Crystal & Space group & Method & Result & experiment \\
\hline
yttrium gold telluride (YAuTe$_{2}$) & R3m & r2SCAN+rVV10 & conduction-band density-of-states effective mass 1.1 m₀; effective density of states at the conduction band edge at 300 K 3e+19 per cm³; ΔE to next CB 1.21 eV; m$_{h}$ 0.44 m₀; hole density-of-states effective mass 0.97 m₀; hole effective density of states (Nv) at 300 K 2.4e+19 per cm³ & - \\
C$_{7}$H$_{12}$Cl$_{6}$N$_{6}$O$_{6}$ & C2 & r2SCAN+rVV10 & conduction-band density-of-states effective mass 4.2 m₀; effective density of states at the conduction band edge at 300 K 2.1e+20 per cm³; ΔE to next CB 0.05 eV; m$_{h}$ 4.9 m₀; hole density-of-states effective mass 9.2 m₀; hole effective density of states (Nv) at 300 K 7e+20 per cm³ & - \\
Cs2 Te6 U1 Y2 & C2/m, No. 12 & r2SCAN+rVV10 & conduction-band density-of-states effective mass 6.3 m₀; effective density of states at the conduction band edge at 300 K 3.9e+20 per cm³; energy difference from the first conduction band to the next with the same spin 0.01 eV; m$_{h}$ 9.6 m₀; hole density-of-states effective mass 9.6 m₀; hole effective density of states (Nv) at 300 K 7.5e+20 per cm³ & - \\
C$_{10}$H$_{8}$F$_{6}$N$_{8}$O & Cc & r2SCAN+rVV10 & conduction-band density-of-states effective mass 11 m₀; effective density of states at the conduction band edge at 300 K 9.5e+20 per cm³; ΔE to next CB 0.00 eV; m$_{h}$ 31 m₀; hole density-of-states effective mass 14 m₀; hole effective density of states (Nv) at 300 K 1.2e+21 per cm³ & - \\
C$_{4}$H$_{15}$N$_{5}$O$_{5}$S & P$\bar{1}$ & r2SCAN+rVV10 & conduction-band density-of-states effective mass 10 m₀; effective density of states at the conduction band edge at 300 K 8e+20 per cm³; ΔE to next CB 0.00 eV; m$_{h}$ 17 m₀; hole density-of-states effective mass 11 m₀; hole effective density of states (Nv) at 300 K 9.5e+20 per cm³ & - \\
potassium indium ruthenium oxide (K$_{4}$In$_{3}$RuO$_{8}$) & R$\bar{3}$m & DFT (r2SCAN) & conduction-band density-of-states effective mass 4.1 m₀; effective density of states at the conduction band edge at 300 K 2.1e+20 per cm³; energy difference from the first conduction band to the next with the same spin 0.62 eV; m$_{h}$ 6.0 m₀; hole density-of-states effective mass 7.5 m₀; hole effective density of states (Nv) at 300 K 5.1e+20 per cm³ & - \\
lithium zirconium cobalt germanide (LiZrCoGe) & F$\bar{4}$3m & DFT (r2SCAN) & conduction-band density-of-states effective mass 9.8 m₀; effective density of states at the conduction band edge at 300 K 7.6e+20 per cm³; ΔE to next CB 0.82 eV; m$_{h}$ 1.3 m₀; hole density-of-states effective mass 5.0 m₀; hole effective density of states (Nv) at 300 K 2.8e+20 per cm³ & - \\
tetragonal lutetium digermanate & - & DFT (r2SCAN) & conduction-band density-of-states effective mass 0.42 m₀; effective density of states at the conduction band edge at 300 K 6.7e+18 per cm³; ΔE to next CB 1.16 eV; m$_{h}$ 9.5 m₀; hole density-of-states effective mass 11 m₀; hole effective density of states (Nv) at 300 K 8.8e+20 per cm³ & - \\
cesium iron hafnium sulfide (CsFeHfS$_{3}$) & P$\bar{1}$ & DFT (r2SCAN) & conduction-band density-of-states effective mass 3.3 m₀; effective density of states at the conduction band edge at 300 K 1.5e+20 per cm³; energy difference from the first conduction band to the next with the same spin 0.14 eV; m$_{h}$ 10 m₀; hole density-of-states effective mass 7.1 m₀; hole effective density of states (Nv) at 300 K 4.8e+20 per cm³ & - \\
CuCl & Pa-3 & DFT (r2SCAN) & conduction-band density-of-states effective mass 0.28 m₀; effective density of states at the conduction band edge at 300 K 3.7e+18 per cm³; ΔE to next CB 2.72 eV; m$_{h}$ 3.2 m₀; hole density-of-states effective mass 7.6 m₀; hole effective density of states (Nv) at 300 K 5.2e+20 per cm³ & CuCl (F-43m): hole mass 2 m_e (experimental value from a literature table) \\
potassium silver beryllium fluoride (KAgBeF$_{5}$) & C2/c & DFT (r2SCAN) & conduction-band density-of-states effective mass 9.5 m₀; effective density of states at the conduction band edge at 300 K 7.3e+20 per cm³; energy difference from the first conduction band to the next with the same spin 4.66 eV; m$_{h}$ 5.6 m₀; hole density-of-states effective mass 5.0 m₀; hole effective density of states (Nv) at 300 K 2.8e+20 per cm³ & - \\
Fr$_{3}$Y(AsO$_{4}$)$_{2}$ & P$\bar{3}$m1 & DFT (r2SCAN) & conduction-band density-of-states effective mass 0.37 m₀; effective density of states at the conduction band edge at 300 K 5.7e+18 per cm³; ΔE to next CB 1.35 eV; m$_{h}$ 6.4 m₀; hole density-of-states effective mass 12 m₀; hole effective density of states (Nv) at 300 K 1e+21 per cm³ & - \\
sulvanite-type copper vanadium telluride & - & r2SCAN+rVV10 & conduction-band density-of-states effective mass 5.4 m₀; effective density of states at the conduction band edge at 300 K 3.2e+20 per cm³; ΔE to next CB 0.00 eV; m$_{h}$ 0.54 m₀; hole density-of-states effective mass 1.2 m₀; hole effective density of states (Nv) at 300 K 3.4e+19 per cm³ & - \\
cesium sodium silicide (Cs$_{7}$NaSi$_{8}$) & Pa$\bar{3}$ & DFT (r2SCAN) & conduction-band density-of-states effective mass 1.9 m₀; effective density of states at the conduction band edge at 300 K 6.7e+19 per cm³; ΔE to next CB 0.00 eV; m$_{h}$ 9.4 m₀; hole density-of-states effective mass 9.0 m₀; hole effective density of states (Nv) at 300 K 6.7e+20 per cm³ & - \\
SbICl$_{4}$ & P1 & r2SCAN+rVV10 & conduction-band density-of-states effective mass 2.5 m₀; effective density of states at the conduction band edge at 300 K 1e+20 per cm³; ΔE to next CB 2.93 eV; m$_{h}$ 0.48 m₀; hole density-of-states effective mass 4.6 m₀; hole effective density of states (Nv) at 300 K 2.5e+20 per cm³ & - \\
C13H11BrN2O3S & P21 & r2SCAN+rVV10 & conduction-band density-of-states effective mass 9.9 m₀; effective density of states at the conduction band edge at 300 K 7.8e+20 per cm³; ΔE to next CB 0.00 eV; m$_{h}$ 3.1 m₀; hole density-of-states effective mass 7.3 m₀; hole effective density of states (Nv) at 300 K 4.9e+20 per cm³ & - \\